Computed values

| formula | symmetry | observed | method | result |
|---|---|---|---|---|
| MgInSi | P-1 | - | r²SCAN | volume 22.0 Å³/atom |
| Cs4NaInSn3 | Cc | - | r²SCAN | magnetic moment 0.00 μB/atom |
| orthorhombic perovskite SrTcO3 | Pnma | ordered moment 1.9 μB (perovskite, powder, for Tc, earlier experiment) | GGA-PBEsol | largest atomic moment 1.14 μB; magnetisation 0.00 T; lead of parallel spins over the best other order -160 meV per magnetic atom |
| Zn | I4/mmm | - | r²SCAN+rVV10 | magnetic moment 0.00 μB/atom |